Simulation summary

According to MACE-MPA-0 (machine-learned potential), In4Sb3Bi (Pmm2) has a volume of 36.9 Å³/atom.
According to PET-OMat-S (machine-learned potential), LiBiGe2P4 (I-4) has a volume of 23.3 Å³/atom.
According to rev-vdW-DF2, TaTi2ReS8 (P2/m) has a volume of 18.9 Å³/atom.
At the PBEsol level, ordered Hf0.5Ti0.5O2 (Pmc2_1) shows a volume of 18.3 Å³/atom.
At the rSCAN level, Li4BiH4 (I4/m) shows a volume of 11.1 Å³/atom.
Measurements on Cu2FeSnS4 (P-42m) find a volume of 19.84 Å³/atom (diffraction). According to LDA, Cu2FeSnS4 (Fmm2) has a volume of 18.4 Å³/atom.
In the lab, unstrained SiC (R3m) shows a volume of 10.33 Å³/atom (diffraction). At the PBEsol level, SiC (P3m1) (-1.2% biaxial strain in the (10-10) plane) shows a volume of 10.1 Å³/atom.
At the PET-MAD-S 1.6+D3(BJ) (machine-learned potential) level, NaLi3H8N4 (C2) shows a volume of 8.6 Å³/atom.
According to PBEsol, InGaPSb (Pmm2) has a volume of 26.8 Å³/atom.
At the TPSS level, PbSi2CGe2 (Imm2) shows a volume of 21.8 Å³/atom.
At the GFN1-xTB (tight binding) level, ordered WSe1.75Te0.25 (Pm) (+1.6% biaxial strain in the (001) plane) shows a volume of 19.4 Å³/atom.
Experimentally, unstrained TiO2 (P42/mnm) has a volume of 10.40 Å³/atom (diffraction). According to PBE, TiO2 (P6222) (-1% biaxial strain in the (10-10) plane) has a volume of 20.0 Å³/atom.
According to PBE, PtCoGeSi (Pmc21) has a volume of 14.3 Å³/atom.
At the revTPSS level, 6R-CaGe2 (R-3m) shows a volume of 23.3 Å³/atom.
Experimentally, unstrained CrN (Fm-3m) has a volume of 8.92 Å³/atom (diffraction). According to PBE, CrN (chromium nitride) (I4/mmm) (+1.2% biaxial strain in the (001) plane) has a volume of 9.1 Å³/atom.
According to rev-vdW-DF2, SnWS2Se2 (P3m1) has a volume of 22.1 Å³/atom.
According to PBE, Mg2Cd2Se3Te (P3m1) (+1.2% biaxial strain in the (0001) plane) has a volume of 30.5 Å³/atom.
According to MS2, MAX-phase chromium aluminum carbide has a volume of 10.8 Å³/atom.
At the PET-OMat-S (machine-learned potential) level, Ba2ZrSnO6 (P4/mmm) (-3% uniaxial strain along [001]) shows a volume of 14.7 Å³/atom.
According to MACE-MPA-0 (machine-learned potential), ZrNb2CrN4 (Cm) has a volume of 10.9 Å³/atom.
According to LDA, Ti6AlSiC4 (P-6m2) (-3% uniaxial strain along [11-20]) has a volume of 11.6 Å³/atom.
At the rigid-ion Morse (force field) level, BaAl2ZrO6 (P21/m) (at 6 GPa) shows a volume of 12.5 Å³/atom.
According to PET-OMAD-S (machine-learned potential), Al2AsSb (R3m) has a volume of 25.9 Å³/atom.
According to PBE, Na3VP2 (Ibam) has a volume of 21.8 Å³/atom.
According to PBE, Bi2SbTe2S (P-3m1) has a volume of 30.1 Å³/atom.
According to r²SCAN, ordered Si0.5Ge0.5 (P2_1) has a volume of 19.5 Å³/atom.
At the CHGNet 0.3.0 (machine-learned potential) level, half-Heusler TaFeSb (F-43m) (+3% uniaxial strain along [110]) shows a volume of 18.0 Å³/atom.
According to PBE, Mg2Mn2B (Cmcm) has a volume of 13.8 Å³/atom.
At the LDA level, GeSi3C3Sn (P3m1) shows a volume of 13.5 Å³/atom.
According to PET-OMat-S+D3(BJ) (machine-learned potential), Zr2GeSiO8 (I-4) (-1% biaxial strain in the (100) plane) has a volume of 10.1 Å³/atom.
According to PBE, Hg2TiO4 (I4/mmm) has a volume of 13.1 Å³/atom.
At the MACE-MPA-0 (machine-learned potential) level, Nb2Mo3 (C2/m) (+1% uniaxial strain along [100]) shows a volume of 16.6 Å³/atom.